{"formula": "BSi2P", "sg": "I-42d", "case": "under 4 GPa pressure", "xc": "PET-MAD-S 1.6 (machine-learned potential)", "remark": "without LO-TO splitting", "highest Γ-point phonon frequency [1/cm]": 777}
{"formula": "TiSiC2", "sg": "P6_3mc", "case": "under 5 GPa pressure", "xc": "PBEsol", "remark": "without LO-TO splitting", "highest Γ-point phonon frequency [1/cm]": 811}
{"formula": "AlNi2Ta", "sg": "Fm-3m", "case": "ε_biax = +1% in the (001) plane", "xc": "AM05", "remark": "without LO-TO splitting", "highest Γ-point phonon frequency [1/cm]": 316}
{"formula": "Au4AgBa2As3", "sg": "P-4m2", "xc": "PET-OMAD-S (machine-learned potential)", "remark": "without LO-TO splitting", "highest Γ-point phonon frequency [1/cm]": 192}
{"formula": "FeAlF5", "sg": "Immm", "xc": "r2SCAN", "remark": "without LO-TO splitting", "highest Γ-point phonon frequency [1/cm]": 708}
{"formula": "SnGa2ZnO6", "sg": "P-3m1", "xc": "PET-MAD-S 1.6+D3(BJ) (machine-learned potential)", "remark": "without LO-TO splitting", "highest Γ-point phonon frequency [1/cm]": 760}
{"formula": "MnCaSe2O8", "sg": "C2/m", "xc": "r2SCAN", "remark": "without LO-TO splitting", "highest Γ-point phonon frequency [1/cm]": 941}
{"formula": "CdO", "sg": "R3m", "xc": "N12", "remark": "without LO-TO splitting", "highest Γ-point phonon frequency [1/cm]": 458, "experiment": "CdO (rocksalt, Fm-3m): highest zone-centre phonon 262 cm⁻¹ (infrared measurements)"}
{"formula": "Ni4CdSc", "sg": "F-43m", "case": "uniaxial strain ε = +2% along [001]", "xc": "PBEsol", "remark": "without LO-TO splitting", "highest Γ-point phonon frequency [1/cm]": 349}
{"formula": "Pb2Cs2I2Cl3Br", "sg": "Amm2", "case": "sheared by +1.8% between the [100] and [001] axes", "xc": "HSE06", "remark": "without LO-TO splitting", "highest Γ-point phonon frequency [1/cm]": 213}
{"formula": "NbTaSr2F14", "sg": "Pm", "case": "ε_biax = +1.5% in the (001) plane", "xc": "r2SCAN", "remark": "without LO-TO splitting", "highest Γ-point phonon frequency [1/cm]": 654}
{"formula": "Ga2Au2GeO6", "sg": "C2/m", "case": "under 9 GPa pressure", "xc": "PET-OMat-S (machine-learned potential)", "remark": "without LO-TO splitting", "highest Γ-point phonon frequency [1/cm]": 685}
{"formula": "InSbSeTe2", "sg": "C2/m", "case": "cell parameters taken from BiSbSeTe2", "xc": "rVV10", "remark": "without LO-TO splitting", "highest Γ-point phonon frequency [1/cm]": 161}
{"formula": "SnGeSi6", "sg": "Pmm2", "case": "at 2 GPa", "xc": "r2SCAN", "remark": "without LO-TO splitting", "highest Γ-point phonon frequency [1/cm]": 497}
{"formula": "MoPt2", "sg": "I4/mmm", "xc": "PBEsol", "remark": "without LO-TO splitting", "highest Γ-point phonon frequency [1/cm]": 174}
{"formula": "Al4In2N3As3", "sg": "P3m1", "case": "cell parameters taken from Ga2Al4N3As3", "xc": "r2SCAN", "remark": "without LO-TO splitting", "highest Γ-point phonon frequency [1/cm]": 796}